DFT results

compound	space group	system	method	result	measured
D023 zirconium trialuminide	-	at 2.5 GPa	DFT-LDA	volume per atom 16.3 Å^3/atom	ZrAl3 (I4/mmm) at ambient pressure: volume 17.34 Å³/atom (diffraction)
InGa2Al2Sb5	Imm2	-	DFT-LDA	theoretical energy gap 0.00 eV	-
monoclinic ordered Hf₀.₅Ti₀.₅O₂	P2₁	+1% uniaxial strain along [001]	GGA-PBEsol	elastic strain energy 0.633 meV/atom; uniaxial stress (tension positive) 2.309 GPa	-
tetragonal ordered Hg₀.₂Zn₀.₈S	I4̄m2	-	GGA-PBEsol	theoretical smallest direct gap 1.006 eV	-
monoclinic YIn₄N₅	C2/m	-	r2SCAN meta-GGA	hole eff. mass (directional harmonic avg.) 0.510 mₑ	-
hexagonal lanthanum sesquioxide	P3̄m1	-	GW (G₀W₀@PBEsol)	theoretical smallest direct gap 5.515 eV	La2O3 (C-form, Ia-3): optical gap 5.6 eV (film, onset of strong absorption, UV absorption edge)
LiIn2Sn	Fm-3m	-	BLYP	formation enthalpy -0.06 eV atom⁻¹	-
cubic NaAg₃I₄	P4̄3m	-1.5% biaxial strain in the (001) plane	GGA-PBEsol	electron band mass 0.21 mₑ	-
orthorhombic SnGe₂Se₂Te	Immm	-	GGA-PBE	volume per atom 26.1 Å^3/atom	-
monoclinic Mn₅SbO₁₂	C2/m	+3.6% biaxial strain in the (001) plane	PBE+D3(BJ)	volume per atom 11.8 Å^3/atom	-
hexagonal HfPd₆Ge₃Si₃	P6̄m2	-	PET-OMat-S (machine-learned potential)	volume per atom 16.2 Å^3/atom	-
tetragonal Ca₂TiSnO₆	P4/mmm	-	GGA-PBE	hole eff. mass (directional harmonic avg.) 1.225 mₑ	-